{"compound": "NiTiSb", "space_group": "F-43m, No. 216", "method": "DFT-PBEsol", "lowest ω_opt(Γ) (< 0 if imaginary) [1/cm]": 214.6}
{"compound": "Ti2VMoS8", "space_group": "P3m1, No. 156", "method": "DFT-PBE", "remark": "doubtful: it includes the strain energy of another functional's geometry", "ΔHf [eV/atom]": -1.03}
{"compound": "ordered Ga0.5Al0.5P", "space_group": "R3m, No. 160", "system": "on the lattice of GaAlAs2", "method": "PET-OMAD-S+D3(BJ) (machine-learned potential)", "lowest ω_opt(Γ) (< 0 if imaginary) [1/cm]": 96.41}
{"compound": "PtIrNi2Si4", "space_group": "Pm, No. 6", "method": "DFT-PBEsol", "ΔHf [eV/atom]": -0.67}
{"compound": "B2NAs", "space_group": "P3m1, No. 156", "system": "on the lattice of B2NP", "method": "DFT-PBE", "calculated energy band gap [eV]": 0.00}
{"compound": "Sr2RuNbO6", "space_group": "P4/mmm", "method": "DFT-PBE", "remark": "doubtful", "spin polarization near EF [%]": -44.54}
{"compound": "BaCo2CN", "space_group": "Fmmm, No. 69", "system": "+3% biaxial strain in the (001) plane", "method": "MACE-MPA-0 (machine-learned potential)", "strain energy per atom [meV/atom]": 28.07, "mean in-plane stress (negative in compression) [GPa]": 8.444}
{"compound": "aluminium antimonide (AlSb)", "system": "at 1.5 GPa", "method": "PET-OMat-S (machine-learned potential)", "volume per atom [Å3/atom]": 29.4, "lab value": "AlSb (F-43m) at ambient pressure: volume 28.86 Å³/atom (diffraction)"}
{"compound": "Cs2RbPb3I9", "space_group": "P-3m1, No. 164", "method": "DFT (r2SCAN)", "ΔHf [eV/atom]": -1.29}
{"compound": "WTiO4", "space_group": "Cmmm, No. 65", "system": "-3% biaxial strain in the (100) plane", "method": "DFT-PBE", "volume per atom [Å3/atom]": 10.6}
{"compound": "CrB-type HfAl", "method": "DFT (LDA)", "calculated energy band gap [eV]": 0.00}
{"compound": "ordered Mg1.5Zn1.5Al2N4", "space_group": "C2, No. 5", "system": "-3% uniaxial strain along [010]", "method": "MACE-MPA-0 (machine-learned potential)", "strain energy per atom [meV/atom]": 5.741, "axial stress under uniaxial loading (tensile positive) [GPa]": -5.364}
{"compound": "Sn2SiGeO8", "space_group": "Pmmm", "system": "+2% biaxial strain in the (001) plane", "method": "PBE0@PBE", "calculated minimum direct energy gap [eV]": 3.260}
{"compound": "CuBiSCl2", "space_group": "Cmcm", "system": "+2% uniaxial strain along [100]", "method": "PBE+D3(BJ)", "calculated energy band gap [eV]": 0.56, "lab value": "unstrained CuBiSCl2 (orthorhombic Cmcm): band gap 1.25 eV (powder, UV-vis-NIR diffuse reflectance)"}
{"compound": "rock-salt CsBr", "space_group": "Fm-3m", "system": "-4.5% biaxial strain in the (001) plane", "method": "PBE+D4", "strain energy per atom [meV/atom]": 23.79, "mean in-plane stress (negative in compression) [GPa]": -1.969}
{"compound": "Pb2Si2Ge3C", "space_group": "Fmm2", "method": "rev-vdW-DF2", "Fermi-level density of states [states/eV per atom]": 0.347}
{"compound": "AuAg9In2", "space_group": "P4/mmm, No. 123", "system": "+1.2% biaxial strain in the (100) plane", "method": "DFT-PBEsol", "calculated energy band gap [eV]": 0.00}
{"compound": "Ca4PdO6", "space_group": "R-3c, No. 167", "system": "-2.4% biaxial strain in the (0001) plane", "method": "DFT-PBE", "effective mass of electrons [m_e]": 1.70}
{"compound": "zinc(II) oxide (ZnO)", "system": "-1.2% uniaxial strain along [0001]", "method": "Tersoff (force field)", "lowest ω_opt(Γ) (< 0 if imaginary) [1/cm]": 146.3}
{"compound": "ScAl3C3", "space_group": "P6_3/mmc, No. 194", "method": "PET-MAD-S 1.6 (machine-learned potential)", "C44 [GPa]": 146.5, "Poisson's ratio (Voigt–Reuss–Hill average)": 0.162, "isotropic aggregate VP [km/s]": 10.01, "speed of sound (shear waves, polycrystal) [km/s]": 6.357, "θD from the mean sound velocity [K]": 918.9}
{"compound": "CrNiTe2", "space_group": "P-3m1, No. 164", "system": "+3% uniaxial strain along [11-20]", "method": "DFT (r2SCAN)", "remark": "doubtful", "average DOS within approximately ±0.2 eV of the Fermi level [states/eV per atom]": 0.483, "mean carrier speed at the Fermi energy [10⁵ m/s]": 4.034, "spin polarization near EF [%]": 44.04, "largest atomic spin magnetic moment [μB]": 3.036}
{"compound": "V2GaN", "space_group": "P6_3/mmc, No. 194", "system": "-1% uniaxial strain along [0001]", "method": "AM05", "average DOS within approximately ±0.2 eV of the Fermi level [states/eV per atom]": 0.759}
{"compound": "InGaAl2O6", "space_group": "R3", "method": "HSE06@PBE", "calculated energy band gap [eV]": 4.61}
{"compound": "wurtzite beryllium telluride", "system": "-0.75% uniaxial strain along [11-20]", "method": "DFT-PBEsol", "static εr": 8.4}
{"compound": "zirconium oxide (ZrO2)", "space_group": "P4_2/nmc, No. 137", "system": "+2.4% biaxial strain in the (001) plane", "method": "HSE06@PBE", "calculated minimum direct energy gap [eV]": 5.680, "lab value": "ZrO2 (tetragonal, P42/nmc): smallest direct gap 5.87 eV (film, nanostructure, 5 nm layers in Al2O3 nanolaminate, Al2O3 absorption subtracted, optical transmission and reflection)"}
{"compound": "TlSe-type thallium indium telluride", "method": "DFT-PBEsol", "cell length a [Å]": 8.405, "c [Å]": 7.134, "crystal density [g cm⁻³]": 7.571, "average nearest-neighbor distance [Å]": 3.009, "lab value": "a = 8.494 Å"}
{"compound": "MoGa2", "space_group": "P6_3/mmc, No. 194", "method": "PET-MAD-S 1.6 (machine-learned potential)", "polycrystalline shear modulus in the Voigt-Reuss-Hill approximation [GPa]": 51.03, "polycrystalline Young's modulus (Hill) [GPa]": 136.2, "C11 [GPa]": 183.3, "C12 [GPa]": 133.8, "C13 [GPa]": 85.15, "C33 [GPa]": 263.6}
{"compound": "Cu2NiO3", "space_group": "P4_2/mmc, No. 131", "system": "+2.4% uniaxial strain along [110], other dimensions held", "method": "DFT-PBE", "average DOS within approximately ±0.4 eV of the Fermi level [states/eV per atom]": 0.643, "strain energy per atom [meV/atom]": 2.212, "axial stress under uniaxial loading (tensile positive) [GPa]": 3.822}
{"compound": "ScBiO3", "space_group": "R3c, No. 161", "method": "DFT-PBE", "remark": "without LO-TO splitting", "ω_max(Γ) [1/cm]": 633}
{"compound": "Ga2NSb", "space_group": "P3m1, No. 156", "method": "DFT-PBE", "volume per atom [Å3/atom]": 18.9}
{"compound": "CoCrGe2", "space_group": "P21", "system": "-3% uniaxial strain along [001], other dimensions held", "method": "DFT-PBE", "average DOS within approximately ±0.2 eV of the Fermi level [states/eV per atom]": 0.720, "spin polarization near EF [%]": -16.15, "largest atomic spin magnetic moment [μB]": 0.799, "strain energy per atom [meV/atom]": 10.02, "axial stress under uniaxial loading (tensile positive) [GPa]": -8.418}
{"compound": "Mn2FeNi", "space_group": "P4/mmm, No. 123", "system": "-2.25% biaxial strain in the (100) plane, other dimensions held", "method": "DFT-PBE", "average DOS within approximately ±0.2 eV of the Fermi level [states/eV per atom]": 1.047, "mean carrier speed at the Fermi energy [10⁵ m/s]": 2.359, "spin polarization near EF [%]": 20.34, "largest atomic spin magnetic moment [μB]": 2.597}